r²SCAN gives Nb13O33 (space group C2) a calculated VBM–CBM gap of 0.00 eV. HSE06 gives SrBe2P2 (space group P-3m1) a calculated VBM–CBM gap of 1.23 eV. GW (G0W0 from r2SCAN) predicts that rhombohedral Tl2SrO2 (space group R-3m) (start: r²SCAN) has a calculated VBM–CBM gap of 2.64 eV. DD-RSH-CAM gives Na2Be5O6 (space group P-4m2) a calculated VBM–CBM gap of 7.92 eV. HSE06 gives trigonal SrCu2SiS4 (space group P3_121) a calculated VBM–CBM gap of 3.29 eV. When it is measured, the band gap is 3.04 eV (powder, 295 K, diffuse reflectance). HSEsol gives triclinic PtSc6Cl10 (space group P-1) a calculated VBM–CBM gap of 1.27 eV. HSE06 gives monoclinic Si15O8N14 (space group Cc) a calculated VBM–CBM gap of 5.84 eV. HSE06 predicts that rhombohedral CaZnPbAs2 (space group R3m) has a calculated VBM–CBM gap of 0.87 eV. HSE06 gives tetragonal PbHf2O6 (space group P4_2/mnm) a calculated VBM–CBM gap of 3.26 eV. HSE06 predicts that In2TeS (space group R3m) has a calculated VBM–CBM gap of 1.11 eV. HSE06 with spin-orbit coupling gives rhombohedral NiHf3S6 (space group R3) a calculated VBM–CBM gap of 1.19 eV. r2SCAN+D4 predicts that monoclinic vanadium(V) oxide (space group C2/m) has a calculated VBM–CBM gap of 2.36 eV. As measured, V2O5 (orthorhombic layered (Pmmn)) has an optical gap of 2.38 eV (optical reflectance).